Calculated properties

calcite-type GaBO3 (R-3c)
functional: DFT (r2SCAN)
mass per unit volume: 4.98 g cm⁻³
energy above the convex hull of competing phases: -28 meV atom⁻¹
cohesive energy (E_coh): 5.85 eV per atom

LaTeCl (P4/nmm)
functional: hybrid DFT (HSE06)
theoretical bandgap: 1.19 eV

LaMg12 (I4/mmm)
functional: DFT (r2SCAN)
mass per unit volume: 2.27 g cm⁻³
energy above the convex hull of competing phases: -2 meV atom⁻¹
cohesive energy (E_coh): 1.95 eV per atom
total density of states (TDOS) at EF: 0.37 per eV per atom

Zn4Sb3Te (I-42m)
functional: r2SCAN+rVV10, from the optical spectrum
intraband plasma energy ħω_p: 3.86 eV

Gd3Ti4SbO14 (P21), temperature: 300
functional: r2SCAN+U
four-phonon scattering fraction for heat-carrying modes at 300 K from the Boltzmann transport equation with r2SCAN+U: 6.9 %
r2SCAN+U BTE phonon MFP at 50% thermal conductivity accumulation at 300 K: 42.9 nm

CuPt-ordered Ga0.5Al0.5As
functional: hybrid DFT (HSE06)
theoretical Eg^dir: 1.69 eV
mass per unit volume: 4.46 g cm⁻³
energy above the convex hull of competing phases: 3 meV atom⁻¹

(NO)2(B2F7)(BF4) (C2)
functional: BSE on r2SCAN
X-ray linear dichroism (XLD) at the oxygen K edge: 14.95 Mb
redshift of the first oxygen K-edge peak from the conduction band onset by the Bethe-Salpeter equation: 7.2 eV

Mg2IrAg (Fm-3m)
functional: DFT (r2SCAN)
lowest Drude plasma frequency in any crystal direction: 6.39 eV
maximum plasma frequency over all directions: 6.39 eV
plasma energy along the a direction: 6.39 eV
plasma frequency along the b axis: 6.39 eV
plasma frequency for light polarized along c: 6.39 eV
vF (rms): 8.65 10⁵ m/s

LaAg4Zn4In4 (I4/mcm)
functional: DFT (r2SCAN)
magnetization M: 0.00 μB per atom

Cs7Cu7O12(O2)2 (C2/m)
functional: r2SCAN+U
mass per unit volume: 3.75 g cm⁻³
energy above the convex hull of competing phases: 57 meV atom⁻¹

BiRh2AsTe2 (P21), carriers: holes, per-atom: 0.05
functional: DFT (r2SCAN)
superconducting Tc at 0.05 holes/atom (r2SCAN): 1.4 K
r2SCAN-based critical temperature for superconductivity in anisotropic theory under p-type doping of 0.05 holes per atom: 1.5 K
r2SCAN λep at a hole doping of 0.05 h⁺/atom: 0.47
logarithmic average phonon frequency ω_log at 0.05 holes per atom in r2SCAN: 14.0 meV

GeSi (P-3m1), temperature: 300
functional: Boltzmann equation in PET-MAD, on a structure that the potential relaxed and DFT didn't
proportion of lattice thermal conductivity due to interband phonon tunnelling at 300 K (Boltzmann transport, machine-learned interatomic potential): 0.72 %
proportion of heat-carrying phonon scattering due to 4-phonon interactions at 300 K (Peierls-Boltzmann equation, machine-learning force field): 6.0 %
phonon mean-free-path at a normalised accumulated thermal conductivity of 0.5 at 300 K (Peierls–Boltzmann equation, ML interatomic potential): 119.3 nm
MLIP lattice thermal conductivity in the a direction at 300 K from the phonon BTE: 46.40 W/(m K)
b-axis lattice thermal conductivity at 300 K (machine-learned interatomic potential, phonon BTE): 46.40 W/(m K)
κph ∥ c (300 K, BTE, ML potential): 21.14 W/(m K)

Nd2SiO5 (P21/c), temperature: 300
functional: Boltzmann equation in the hybrid HSE06
κl,avg (HSE06, T = 300 K): 3.39 W/(m K)
lattice contribution to the thermal conductivity at 300 K, minimized over direction (Boltzmann equation, HSE06 hybrid functional): 2.82 W/(m K)
κL anisotropy (max/min) at 300 K from the HSE06 phonon BTE: 1.42
mean relative phonon linewidth at 300 K (HSE06): 2.5 %
ratio of coherences' conductivity κC to total lattice thermal conductivity at 300 K (Boltzmann equation, HSE06): 14.36 %
experimental value: thermal conductivity = 2.26 W/(m K) (polycrystal, 295 K, hot disk)

MgGa2S4 (Fd-3m)
functional: r2SCAN+rVV10
shear modulus G: 32 GPa
Young modulus: 85 GPa

antiperovskite Sr3GeO (Pnma)
functional: Boltzmann equation in r2SCAN+rVV10
relative coherence contribution to the lattice thermal conductivity at 300 K (BTE, r2SCAN): 15.44 %
r2SCAN+rVV10 anisotropy ratio (max/min) of the lattice thermal conductivity at 300 K: 1.1
lattice thermal conductivity along the least conductive direction at 300 K (dispersion-corrected r2SCAN): 1.95 W/(m K)
r2SCAN+vdW average phonon linewidth-to-frequency ratio at 300 K: 2.7 %
mean κ_lat at T = 300 K obtained by solving the phonon Boltzmann equation with r2SCAN force constants: 1.99 W/(m K)

Gd2Si2O7 (Fd-3m)
functional: DFT (r2SCAN)
shear modulus G: 133 GPa
Young modulus: 335 GPa

GaHfNI (Cmcm)
functional: r2SCAN+rVV10
width of the transparency window above the lowest plasmon: 0.00 eV
width of the energy window where the principal components of Re ε differ in sign: 1.50 eV
CIELAB chroma C*ab: 26
lightness in CIE L*a*b* colour space: 68
red–green coordinate a*: 4
b* color value (+ yellow, − blue): 26

Hf3O2S4 (Pnnm)
functional: r2SCAN+rVV10
cell volume per atom: 17.7 Å³ per atom

NaSnSi2As3 (P63)
functional: hybrid DFT (HSE06)
theoretical Eg^dir: 0.46 eV
theoretical electronic band gap Eg with SOC included: 0.21 eV

Sr2PaP3 (Immm)
functional: a fit to the RPA's screening (on r2SCAN's bands)
reciprocal screening length: 1.25 Å⁻¹

Co3RuGa4 (I4/mmm)
functional: DFT-PBEsol
shear modulus G: 97 GPa
Young modulus: 251 GPa

Cs4Hg3ZnIn2Al2Te12 (C2/c), (11-1) surface
functional: DFT (r2SCAN)
remark: perhaps lowered by a distortion
surface formation energy: 0.25 J/m2

cubic Cu2O(SeO3)
functional: r2SCAN+U
max. atomic moment: 0.69 μ_B
saturation magnetisation μ_0M_s: 0.13 T
FM stabilisation energy against the most favourable competing order: -11 meV per magnetic atom
experimental value: ordered moment = 0.61 μB (for Cu, total ordered moment per Cu, two-sublattice ferrimagnetic model, neutron powder diffraction), saturation moment per atom = 0.151 μB (single crystal, 5 K, magnetometry)

(01-12)-oriented BiIn3Te2 surface (P-3m1)
functional: r2SCAN+rVV10
surface formation energy: 0.39 J/m2

Sn2Bi (R-3m)
functional: DFT (r2SCAN)
E_form: 0.04 eV per atom

Zn2SiS2 (R3m), temperature: 300
functional: hybrid DFT (HSE06)
lattice thermal cond. κ_latt ∥ c (T = 300 K, HSE06, Boltzmann eq.): 18.46 W/(m K)

Zn2InPS2 (Cmc21)
functional: r2SCAN+rVV10
average sound velocity vm: 3.05 km/s
maximum speed of sound in any direction: 5.65 km/s
slowest speed of sound in any crystal direction: 2.48 km/s
polycrystalline acoustic impedance: 22.8 MRayl
amorphous limit of the lattice thermal conductivity at 300 K from the Cahill model: 0.71 W/(m K)

Hg2WO4 (P21/c)
functional: r2SCAN with independent particles and HSE06's gap
reciprocal dispersive power: 12.1
difference in optical absorption threshold between polarizations: 0.21 eV
independent-particle electronic dielectric constant: 5.13
photovoltaic efficiency limit for an absorber thickness of 500 nm: 1.1 %
absorption coefficient at 589 nm: 0.00 per μm

BaNb3S6 (P-62m)
functional: DFT (r2SCAN)
shear modulus G: 34 GPa
Young modulus: 86 GPa

(310)-oriented Sc4SnSb3 surface (Pm-3m)
functional: DFT (r2SCAN)
surface formation energy: 0.86 J/m2

Pd2Zn (I4/mmm), (105) surface
functional: DFT (LDA)
electron work function: 5.09 eV

(001)-oriented tetragonal WO3 surface (P4/ncc)
functional: r2SCAN+U
VBM depth below vacuum: 8.18 eV